Simulation summary

When CoRh (space group P-3m1) is calculated with DFT-PBEsol, the volume per atom is 12.1 Å³ per atom. When C24H20O4 (space group P2_1/c) is calculated with r²SCAN+D4, the volume per atom is 9.1 Å³ per atom. Experiment gives it a volume of 9.59 Å³/atom (270 K, diffraction). We ran DFT-r2SCAN on La2NOCl (space group P3m1) and found that its volume per atom is 21.0 Å³ per atom. When GeSb4Se7 (space group P-3m1) (P = 2 GPa) is calculated with vdW-DF-cx, the volume per atom is 25.5 Å³ per atom. When Ti3Ru2Ga3 (space group P-62m) is calculated with MACE-MPA-0 (machine-learned potential), the volume per atom is 15.5 Å³ per atom. We ran DFT-HSE06 on Ni6CoSi7 (space group P4/mmm) and found that its volume per atom is 10.8 Å³ per atom. When Ag2CdGeSSe3 (space group P1) is calculated with PET-OMAD-S (machine-learned potential), the volume per atom is 24.8 Å³ per atom. We ran PET-OMat-S (machine-learned potential) on La2Pt3Ag3 (space group Amm2) (+2.4% biaxial strain in the (001) plane) and found that its volume per atom is 21.9 Å³ per atom. We ran DFT-r2SCAN on MoCoIrGe (space group F-43m) and found that its volume per atom is 13.3 Å³ per atom. We ran optB86b-vdW on cubic GeTe (space group Fm-3m) (at 8 GPa) and found that its volume per atom is 23.9 Å³ per atom. Experimentally, GeTe (Fm-3m) at ambient pressure has a volume of 27.27 Å³/atom (diffraction). When Ge3As2Sb (space group C2/m) is calculated with rev-vdW-DF2, the volume per atom is 25.0 Å³ per atom. We ran DFT-PBEsol on MnPtFe6 (space group P-6m2) (remark: doubtful) and found that its volume per atom is 10.7 Å³ per atom.